Calculations on copper gallium sulfide (CuGaS2) (space group P63/mmc) with MACE-MPA-0 (machine-learned potential) yield a Hill shear modulus of 21.16 GPa, a polycrystalline Young's modulus (Hill) of 57.74 GPa, a C11 of 90.32 GPa, a C12 of 42.62 GPa, a C13 of 43.56 GPa and a C33 of 257.7 GPa.
With DFT-PBEsol, we obtain for yttrium aluminum oxide (YAlO3) (space group I4/mcm) a cell volume per atom of 10.0 Å³/atom. Measurements on YAlO3 (P63/mmc) find a volume of 12.34 Å³/atom (diffraction).
With DFT-PBE, we obtain for CdZnSSe (space group Pmm2) (+2% (010) biaxial strain, out-of-plane dimension fixed) (remark: without LO-TO splitting) an ω_max(Γ) of 241 cm-1.
Calculations on MnPd2 (space group Pnma) (-1% biaxial strain in the (001) plane) with DFT-PBEsol yield a calculated energy gap of 0.00 eV.
Calculations on B3PAsSb (space group Cm) with PET-OMat-S (machine-learned potential) yield a cell volume per atom of 14.5 Å³/atom.
With DFT-r2SCAN, we obtain for titanium nickel silicide (Ti7NiSi8) (space group Pm) ((001) in-plane biaxial strain of +1.2%) a cell volume per atom of 14.6 Å³/atom.
Calculations on AuLi2AsTe4 (space group P-42m) with SevenNet-l3i5 (machine-learned potential) (remark: without LO-TO splitting) yield an ω_max(Γ) of 338 cm-1.
Calculations on iron selenide (FeSe2) (space group P-3m1) with PBE+D3(BJ) (remark: not the ground state) yield an E_f of -0.27 eV atom⁻¹. Experiment gives FeSe2 (Pnnm) a formation enthalpy of -108.7 kJ/mol (powder, 298.15 K, assessed thermochemical data).
With DFT-PBEsol, we obtain for rock-salt CsCl (-1% axial strain in the [110] direction) (remark: without LO-TO splitting) an ω_max(Γ) of 100 cm-1. In experiments on CsCl (Pm-3m), the highest zone-centre phonon is 101 cm⁻¹ (film, far-infrared transmission).
With DFT-PBE, we obtain for Hf4C3N (space group R-3m) ((11-20) in-plane biaxial strain of +2.4%) a N(E) within ~0.2 eV of EF of 0.152 states/eV per atom.
Calculations on indium copper oxide (InCu7O4) (space group C2/m) ((001) in-plane biaxial strain of +3.6%) with optB88-vdW yield a cell volume per atom of 14.8 Å³/atom.
Calculations on CsTlVF6 (space group Imma) with DFT-r2SCAN yield a net magnetic moment μ of 0.11 μ_B/atom.